Simulation summary

Experiment gives unstrained AgCl (Fm-3m) a highest zone-centre phonon of 119 cm⁻¹ (25 K, far-infrared reflection). With LDA, we obtain for rock-salt AgCl (Fm-3m) (+1% biaxial strain in the (001) plane) (remark: without LO-TO splitting) a top optical phonon of 148 cm⁻¹.
Measurements on GaN (F-43m) find a highest zone-centre phonon of 552 cm⁻¹. Calculations on GaN (P63/mmc, No. 194) with LDA (remark: without LO-TO splitting) yield a top optical phonon of 760 cm⁻¹.
With LDA, we obtain for an isolated sheet of Tl2ClI (remark: without LO-TO splitting) a top optical phonon of 153 cm⁻¹.
With PBEsol, we obtain for Ni3Si (Pm-3m, No. 221) (remark: without LO-TO splitting) a top optical phonon of 337 cm⁻¹.